compound; symmetry; system; functional; remark; V/N [Å³/atom]; experiment
D019 Mn3Ga; -; -; HSE12s; doubtful; 18; -
CaCoC; P4/nmm; -; PET-OMat-S (machine-learned potential); -; 16; -
Bi2RuAlO6; R-3m, no. 166; -; MACE-MPA-0 (machine-learned potential); -; 13; -
rhombohedral BiFeO3; -; +1% biaxial strain in the (11-20) plane; HSE06; -; 13; unstrained BiFeO3 (R3c): volume 12.36 Å³/atom (296 K, diffraction)
NaRhSe2; R-3m; -; LDA; -; 20; -
LaInAl2O6; R32, no. 155; -; r2SCAN; -; 10; -
L12 Ni3Si; -; -2% biaxial strain in the (110) plane; GFN1-xTB (tight binding); -; 12; -
Sn4Ge2STe5; P3m1, no. 156; -; PBEsol; -; 28; -
CoIrGeSi3; R3m, no. 160; -; HSE12+SOC; -; 14; -
rock salt InN; -; at 1 GPa; rSCAN; -; 12; InN (P63mc) at ambient pressure: volume 15.39 Å³/atom (diffraction)
NiTi2Te4; C2/m, no. 12; -; vdW-DF-C09; -; 23; -
RuAs4; C222_1, no. 20; -; r2SCAN; -; 19; -
ZrSnS4; P-4m2; -; HSE06; -; 24; -
La4Rh4InGa; C2/m, no. 12; -; SevenNet-l3i5 (machine-learned potential); -; 23; -
CsRbIrCl4Br2; I-4m2, no. 119; +3.6% biaxial strain in the (001) plane; PBEsol; -; 30; -
MgAgAlSe3; Cc, no. 9; -; HSE06; -; 25; -